DFT results

CuAgCdGeS₂Te₂ in C2
functional: evGW0@r²SCAN
calculated E_gap: 0.52 eV

Be₂Cd₃STe₄ in Imm2, at 6 GPa
functional: r²SCAN+SOC
calculated E_gap: 1.57 eV

zinc germanium dinitride in I4̄2d, +0.5% biaxial strain in the (001) plane
functional: LDA
calculated E_gap: 1.80 eV
lab value: unstrained ZnGeN2 (Pna21): band gap = 3.4 eV (photoluminescence)

WZrS₂Se₂ in P3m1
functional: HSE06+D3(BJ)
calculated E_gap: 0.00 eV

zinc-blende boron monophosphide, -1.2% biaxial strain in the (111) plane
functional: DD-RSH-CAM
calculated E_gap: 1.87 eV
lab value: unstrained BP (F-43m): band gap = 2.0 eV (300 K)

TiVSeTe₃ in P3m1
functional: HSE
calculated E_gap: 0.00 eV

Al₂BP₃ in P3m1, +3% uniaxial strain along [0001], other dimensions held
functional: r²SCAN
calculated E_gap: 1.25 eV

CuAu-I-type MnPd, -1.5% uniaxial strain along [110]
functional: TM
calculated E_gap: 0.00 eV

Zr2TiHfN4 in I4/mmm
functional: LDA
calculated E_gap: 0.00 eV

NbPt₃ in Pm3̄m, on the lattice of NbIr3
functional: HSE
calculated E_gap: 0.00 eV

Sr₂GaPO₆ in I4/m, on the lattice of Sr2GaSbO6
functional: HSE
calculated E_gap: 1.76 eV

Mg2SeTe in I-42d, +1.5% biaxial strain in the (100) plane, other dimensions held
functional: HSE03
calculated E_gap: 2.90 eV

Lu₂Al₂GaN₅ in R3̄m
functional: PBE0
calculated E_gap: 2.88 eV

GaInAl2O6 in P-3m1, on the lattice of ScInAl2O6
functional: HSE
calculated E_gap: 4.07 eV

anti-CdI2-type Ti2O in P-3m1, +1.5% shear strain between [11-20] and [1-100]
functional: HSE
calculated E_gap: 0.00 eV

HgGa₄Sb₄Te in R3m
functional: mBEEF
calculated E_gap: 0.00 eV

In3AlP3Sb in R3m, +2.25% shear strain between [0001] and [11-20]
functional: HISS
calculated E_gap: 0.57 eV

β-zinc molybdenum oxide, -4.5% biaxial strain in the (100) plane
functional: DD-RSH-CAM
calculated E_gap: 4.69 eV
lab value: unstrained ZnMoO4 (wolframite, P2/c): band gap = 3.22 eV

Ta₃P₅ in Cmcm, -1.5% biaxial strain in the (010) plane
functional: HSE
calculated E_gap: 0.00 eV

LuMn₂Si₂ in I4/mmm
functional: WC
calculated E_gap: 0.00 eV

Rb₂PdCuCl₆ in Fm3̄m
functional: HISS
calculated E_gap: 0.00 eV

C4F12P2 in P-1
functional: r²SCAN+D4
calculated E_gap: 4.33 eV

SnTiPtSe₆ in R3
functional: LDA
remark: doubtful: it relaxed to a cell whose proportions differ from the given one's by over 8%
calculated E_gap: 0.00 eV

RbZnSbI₆ in P312
functional: LDA
calculated E_gap: 2.29 eV

CuRh₂Al₄ in Cmmm
functional: LDA
calculated E_gap: 0.00 eV

NiPd5 in P-62m
functional: PBEsol+DMFT
calculated E_gap: 0.00 eV

NbTe2Br2 in P-1, on the lattice of NbSe2Br2
functional: HSE06+D3(BJ)
calculated E_gap: 0.79 eV

B2 barium monotelluride
functional: PBE0
calculated E_gap: 2.14 eV

ordered Mg₀.₂₅Zn₀.₇₅O in R3̄m, at 4 GPa
functional: TPSS
calculated E_gap: 1.72 eV
lab value: Mg0.25Zn0.75O (alloy, P63mc): band gap = 3.83 eV (film, optical absorption)

CsLiH2 in R3m
functional: B3LYP
calculated E_gap: 3.93 eV

BaAg₂TiF₈ in P2/m
functional: HISS
calculated E_gap: 4.47 eV

Ba₃SrZn₂As₂Sb₂ in Pm
functional: HSE12s
calculated E_gap: 0.97 eV